DFT results

Task: estimate the DFT (PBEsol) result for Cs2KInCl6 (space group R-3).
Answer: volume 32.2 A^3/atom

Task: estimate the DFT (r2SCAN) result for Ba3Hf2SnO9 (space group P-3m1).
Answer: calculated E_g 4.94 eV

Q: What does DFT (PBEsol) give for NbAgCo3Ni (space group R3m) (+1.5% biaxial strain in the (0001) plane, other dimensions held)?
A: The net spin moment is 0.42 μB/atom.

Task: estimate the DFT (LDA) result for AgIrS2 (space group R-3m) (remark: doubtful: it includes the strain energy of another functional's geometry).
Answer: enthalpy of formation -0.36 eV atom⁻¹

Task: estimate the DFT (PBEsol) result for Au2Sc2SeS3 (space group Cm).
Answer: v_t (polycrystal) 1.241 km s⁻¹ and Debye temperature from elastic constants 144.6 K

Q: What does DFT (r2SCAN) give for HfIn3 (space group Fmmm)?
A: The calculated E_g is 0.00 eV.

Q: What does DFT (PBEsol) give for B3N2As (space group I-4m2) (remark: without LO-TO splitting)?
A: The top zone-centre optical mode is 991 1/cm.

Task: estimate the r²SCAN+D3(BJ) result for TaWSe3Te (space group Pm).
Answer: unit-cell edge length a 5.960 Å, b 3.439 Å, lattice constant c 6.882 Å, density 8.960 g/cm³, average nearest-neighbour interatomic distance 2.575 Å and average bond length from Te to its 3 closest atoms 2.745 Å

Q: What does DFT (r2SCAN) give for rock-salt tin monotelluride (-0.75% uniaxial strain along [001])?
A: The volume is 31.9 A^3/atom.
As measured, unstrained SnTe (Fm-3m) has a volume of 31.11 Å³/atom (diffraction).

Task: estimate the DFT (PBEsol) result for LiF (space group Fm-3m).
Answer: unit-cell edge length a 4.003 Å, density 2.686 g/cm³, average nearest-neighbour interatomic distance 2.001 Å, shortest center-to-vertex distance in the Li coordination polyhedron 2.001 Å and d_max from Li to its first coordination shell 2.001 Å
Measurements on LiF (Fm-3m) find a = 3.99 Å (NaCl type) and a density of 2.6 g/cm³ (rock-salt).

Q: What does optB86b-vdW give for Hf2MoIn (space group P4/mmm)?
A: The volume is 19.7 A^3/atom.

Task: estimate the DFT (r2SCAN) result for BaB2HfO6 (space group R-3c).
Answer: lowest zone-centre optic mode frequency (negative when imaginary) 49.11 1/cm, ε_∞ (isotropic average) 3.196, direction-averaged n(0) 1.788 and double refraction (n_e − n_o) -0.130

Q: What does DFT (LDA) give for Hg4SeS2Te (space group Pm)?
A: The mixing energy relative to Hg4S3Te and Hg4Se3Te in the Amm2 structure is 4.404 meV/atom and the highest zone-center phonon frequency of the computed cell is 260.5 1/cm.

Task: estimate the hybrid DFT (HSE06) result for TiZnIn2 (space group P4/mmm) (remark: doubtful).
Answer: ⟨v_F⟩ 7.177 10⁵ m/s

Q: What does PET-MAD-S 1.6 (machine-learned potential) give for AgNa2BiBr6 (space group R3)?
A: The volume is 30.6 A^3/atom.

Q: What does DFT (PBEsol) give for BaB2GeO6 (space group R-3) (+0.75% uniaxial strain along [0001])?
A: The lowest zone-centre optic mode frequency (negative when imaginary) is 98.31 1/cm, the ε_∞ (isotropic average) is 3.348, the direction-averaged n(0) is 1.830 and the double refraction (n_e − n_o) is -0.106.